SrNiF6 (R-3m): calculated and measured properties

Volume
- expt.: 12.02 Å³/atom (diffraction)
- calculated, PBEsol: 12.08 Å³/atom
- calculated, r2SCANh: 11.98 Å³/atom
- calculated, PBEsol+U: 12.18 Å³/atom
- calculated, PET-OMAD-S (machine-learned potential): 12.07 Å³/atom
- calculated, r²SCAN: 12.07 Å³/atom
- calculated, r2SCAN+rVV10: 11.83 Å³/atom
- calculated, HSE06: 12.39 Å³/atom
- calculated, SCAN: 11.94 Å³/atom
- calculated, r2SCAN+U: 12.07 Å³/atom
- calculated, LDA: 11.26 Å³/atom
- calculated, vdW-DF2: 12.92 Å³/atom
- calculated, MACE-MPA-0+D3(BJ) (machine-learned potential): 12.84 Å³/atom
- calculated, PBE: 12.89 Å³/atom
- calculated, PET-MAD-S 1.6 (machine-learned potential): 12.15 Å³/atom

Lattice constant c
- expt.: 6.656 Å (diffraction)
- calculated, r²SCAN: 6.625 Å
- calculated, HSE06: 6.66 Å

Lattice constant a
- expt.: 7.074 Å (diffraction)
- calculated, HSE06: 7.179 Å
- calculated, r²SCAN: 7.105 Å